WC run on zinc(II) sulfide (ZnS) in No. 194 finished: volume per atom = 16 Å^3/atom; vs lab value: ZnS (P63mc): volume = 19.81 Å³/atom (diffraction)
r2SCAN+rVV10 run on Ba2SnTiO6 in Fm-3m finished: volume per atom = 13 Å^3/atom
r2SCAN meta-GGA run on Cd4STe3 in Pmm2 finished: volume per atom = 33 Å^3/atom
DFT (PBE) run on rock salt barium monoxide finished: volume per atom = 22 Å^3/atom
DFT (PBE) run on CoAu2Ag in Pmm2, +0.5% biaxial strain in the (001) plane finished: volume per atom = 17 Å^3/atom
r2SCAN meta-GGA run on ordered InAs₀.₅Sb₀.₅ in No. 115 finished: volume per atom = 32 Å^3/atom
GFN1-xTB (tight binding) run on ordered Sn₀.₂₅Si₁.₂₅Ge₀.₅C in No. 25 finished: volume per atom = 15 Å^3/atom
DFT (PBEsol) run on Mn₂AgAl in No. 123, spins antiparallel between neighbouring (100) planes finished: volume per atom = 14 Å^3/atom
DFT (PBEsol) run on ordered Hf₀.₅Ti₀.₅O₂ in No. 164 finished: volume per atom = 27 Å^3/atom
r2SCAN meta-GGA run on K₆NbAsSe₈ in No. 146 finished: volume per atom = 32 Å^3/atom
AM05 run on Ga2InN3 in R3 finished: volume per atom = 13 Å^3/atom
PET-OMat-S+D3(BJ) (machine-learned potential) run on NbCl₂Br₂ in No. 8 finished: volume per atom = 27 Å^3/atom
r2SCAN meta-GGA run on Nb₂O₂F₃ in No. 15, biaxially strained by +3% in the (001) plane finished: volume per atom = 13 Å^3/atom; vs lab value: unstrained Nb2O2F3 (C2/c): volume = 12.79 Å³/atom (296 K, diffraction)
DFT (PBE) run on LiHTa₂O₆ in No. 146 finished: volume per atom = 10 Å^3/atom
SevenNet-l3i5 (machine-learned potential) run on WAlCrN3 in R32 finished: volume per atom = 9 Å^3/atom
DFT (PBEsol) run on rock salt indium(III) arsenide in No. 225 finished: volume per atom = 23 Å^3/atom; vs lab value: InAs (F-43m): volume = 27.79 Å³/atom (diffraction)
DFT-LDA run on RuNi in P2/m finished: volume per atom = 12 Å^3/atom
DFT (PBE) run on ordered Hf₀.₅Zr₀.₂₅Ti₀.₂₅Si in No. 6 finished: volume per atom = 17 Å^3/atom
PET-OMat-S (machine-learned potential) run on SnSi2CGe2 in I-4m2 finished: volume per atom = 19 Å^3/atom
LAK run on AuNiSe₂ in No. 38 finished: volume per atom = 23 Å^3/atom
DFT (PBE) run on GaAlNSb in Pmm2 finished: volume per atom = 19 Å^3/atom
DFT (PBEsol) run on YScIn2N4 in R-3m, R-3m order with 0% unlike pairs finished: volume per atom = 13 Å^3/atom
GFN1-xTB (tight binding) run on Ga₄AlNAs₄ in No. 119 finished: volume per atom = 21 Å^3/atom
DFT (PBEsol) run on HfSnO₄ in No. 11, biaxially strained by +1% in the (010) plane finished: volume per atom = 12 Å^3/atom